trigonal Mo2RhAl9 (P312, no. 149) by vdW-DF-C09 => near-Fermi-level density of states (DOS, window half-width ≈ 0.4 eV) 0.349 states/eV per atom
monoclinic Ca2LaN2 (C2/m, no. 12) by HSE06 => theoretical energy gap 0.00 eV
tetragonal Ti2N2S (I4/mmm, no. 139) by WC (remark: doubtful: the gap is so narrow that the bands may be crossed or inverted) => theoretical smallest direct gap 0.128 eV
triclinic Rb2Sb2STeSe2 (P1, no. 1) by PBEsol => modulus of rigidity (Hill average) 5.64 GPa, Young's modulus (Voigt–Reuss–Hill average) 14.79 GPa, highest phonon frequency at q = 0 for the cell used in the calculation 318.9 cm⁻¹, isotropic Poisson ratio (VRH) 0.312, longitudinal wave speed cL in a polycrystal 2.221 km/s, speed of sound (shear waves, polycrystal) 1.161 km/s
hexagonal ScSeH (P-6m2, no. 187) by PBEsol => ΔEf -1.36 eV per atom
Ge2Si3C3 (P3m1) by PBEsol => V/N 12.7 Å^3/atom
tetragonal Ta8AlGaGe2 (P422, no. 89), +1.2% isotropic strain within the (001) plane by PET-OMAD-S (machine-learned potential) => E_strained − E_unstrained 4.553 meV per atom, mean in-plane stress σ∥ (positive = tensile) 3.627 GPa
monoclinic CuHg2InTe4 (Cm, no. 8), +2.4% isotropic strain within the (010) plane by HSE06 => theoretical energy gap 0.17 eV
tetragonal CdMg4S4Se (I-4m2, no. 119), -4.5% isotropic strain within the (110) plane by optB86b-vdW => V/N 23.1 Å^3/atom
CuAl3P2Se2 (P-4m2) by LDA => V/N 20.4 Å^3/atom
tetragonal AgCuIn2Se4 (I-42m, no. 121) by PBEsol => elastic stiffness constant C44 25.80 GPa, isotropic Poisson ratio (VRH) 0.360, longitudinal wave speed cL in a polycrystal 3.784 km/s, speed of sound (shear waves, polycrystal) 1.771 km/s, Debye temperature from elastic wave velocities 201.5 K
h-boron nitride (P6_3/mmc, no. 194) by vdW-DF3-opt2 (remark: doubtful: the differences between the cells may be largely numerical noise or rounding; without LO-TO splitting) => maximum zone-center phonon frequency (no LO-TO splitting) 1347 cm⁻¹; vs experimental value: highest zone-centre phonon = 1367 cm⁻¹ (hexagonal, AA' stacking, infrared spectroscopy)